Simulation summary

formula	symmetry	theory	remark	formation enthalpy [eV per atom]	experimental value
delafossite CuScO₂	R-3m	LDA	-	-2.68	-
RbBiS2	R-3m	WC	doubtful: it includes the strain energy of another functional's geometry	-0.81	-
rock-salt HgS	Fm-3m	PBEsol	-	-0.05	HgS (P3121): formation enthalpy = -58.2 kJ/mol, or -0.302 eV/atom (298 K, red form)
rock-salt ScSb	Fm-3m	PBE	-	-0.97	formation enthalpy = -224 kJ/mol (298 K, direct synthesis calorimetry)